First-principles data

formula, symmetry, system, functional, remark, highest zone-center phonon frequency [cm-1], measured
ZnV2O6 (zinc metavanadate), Amm2, (001) plane strained biaxially by +1%, DFT (r2SCAN), without LO-TO splitting, 1078, "unstrained ZnV2O6 (C2/m): highest zone-centre phonon 914 cm⁻¹ (powder, Raman)"
Cl8Hg2PdRb2, C2/m, +2.25% [010]/[001] shear strain, DFT (r2SCAN), without LO-TO splitting, 342, -
AsB4PSb2, Pmm2, at 2 GPa, DFT (PBEsol), without LO-TO splitting, 710, -
HfTi2Te6, P-31m, -2% biaxial strain in the (0001) plane, rVV10, without LO-TO splitting, 239, -
Mg5Te6Zn, P-31m, uniaxial [0001] strain of +2%, DFT (PBEsol), without LO-TO splitting, 277, -
GeMnSr, P4/nmm, +2% axial strain along [001] at fixed cross-section, DFT (PBEsol), without LO-TO splitting, 279, -
BIn4Sb5, R3m, -, PET-OMat-S (machine-learned potential), without LO-TO splitting, 502, -
CdCl3ISr, R3m, -, optB88-vdW, without LO-TO splitting, 217, -
CuNiSb2Sr2, P-6m2, -, HISS+SOC, without LO-TO splitting, 201, -
AlGaIn2Se4, C2, -, DFT (PBEsol), without LO-TO splitting, 359, -
LuMoO4Cl, P-1, +1% biaxial strain in the (001) plane, DFT (r2SCAN), without LO-TO splitting, 961, -
Mg4SSeTe2, Amm2, -, DFT (r2SCAN), without LO-TO splitting, 303, -
HfTiGe4, Amm2, +1.2% biaxial strain in the (001) plane, DFT (PBEsol), without LO-TO splitting, 248, -
BaPbSO6, P312, on the lattice of RaPbSO6, hybrid DFT (HSE06), without LO-TO splitting, 725, -
CaGe2O5, P-1, -1% biaxial strain in the (100) plane, hybrid DFT (HSE06), without LO-TO splitting, 905, -
Al2HfTa, Cmmm, -, DFT (r2SCAN), without LO-TO splitting, 329, -
MoRuTi, P4/nmm, -, hybrid DFT (HSE06), without LO-TO splitting, 324, -
HfRuCuSi2, I-4m2, +0.75% biaxial strain in the (001) plane, DFT (r2SCAN), without LO-TO splitting, 534, -
B3CsS5, P1, -, DFT (PBEsol), without LO-TO splitting, 955, -
InS2Y, R3m, -, MACE-MPA-0 (machine-learned potential), without LO-TO splitting, 255, -
Ge3Nb2, I4/mmm, -, DFT (PBEsol), without LO-TO splitting, 220, -
TaW5, Cmmm, at 3 GPa, DFT (r2SCAN), without LO-TO splitting, 225, -
AlCaMgZn2, I-4m2, (001) plane strained biaxially by +0.75%, SOGGA, without LO-TO splitting, 277, -
NiW2, Cmmm, constrained to the W2Mo lattice, MACE-MPA-0 (machine-learned potential), without LO-TO splitting, 178, -